Simulation summary

Formula, Symmetry, experiment, Functional, Volume [Å³/atom]
intermetallic Au2HgSn3, "P6_3/mcm, #193", -, r2SCAN+rVV10, 24.2
CsKLiGaF6, "F-43m, #216", -, r²SCAN, 14.2
neodymium thorium carbide (Nd3Th2C4), "Immm, #71", -, r²SCAN, 21.4
intermetallic HfBeZn, "P-6m2, #187", -, r²SCAN, 14.8
NaSn2As3, Cmc21, -, PBEsol, 27.8
Sc5N4S, "R-3m, #166", -, r²SCAN, 12.5
tin sulfide (SnS), "P2_1/m, #11", SnS (Pnma): volume 24.54 Å³/atom (diffraction), r2SCAN+rVV10, 24.2
cadmium indium chloride (CdInCl3), "Pnma, #62", -, HSE06+D3, 28.3
fergusonite LaNbO4, "C2/c, #15", volume 13.95 Å³/atom (diffraction), r2SCAN+rVV10, 13.8
TaO2(OCN), "Pc, #7", -, rVV10, 15.1
MgB2S4, I-4, -, r²SCAN, 16.5
lithium thallium cobalt fluoride (LiTl2CoF6), "P-3m1, #164", -, r2SCAN+U, 14.7
hafnium palladium germanide (HfPdGe), "P-62m, #189", -, r²SCAN, 16.9
intermetallic Li2Mg2In, "R3m, #160", -, r²SCAN, 19.7
double perovskite Cs2AgAsCl6, "Fm-3m, #225", -, HSE06+D3, 27.6
HfGeTe, P4/nmm, volume 21.22 Å³/atom (diffraction), r²SCAN, 21.4
potassium platinum telluride (K2Pt3Te4), "Fmmm, #69", -, r2SCAN+rVV10, 29.3
NaN3, I4/mcm, -, PBEsol, 12.5
scandium zirconium telluride (ScZr2Te), "I-4, #82", -, r²SCAN, 23.0
calcium lead sulfide (CaPbS2), "P4/mmm, #123", -, vdW-DF-cx, 24.4
potassium lead bismuth telluride (KPb2BiTe), "R3m, #160", -, r2SCAN+rVV10, 36.8
BaSbH, "P4/nmm, #129", -, r2SCAN+rVV10, 29.0
sodium gold phosphide (Na2AuP), "Cmcm, #63", -, r²SCAN, 21.6
NaGaGeO4, I-4, -, r²SCAN, 14.2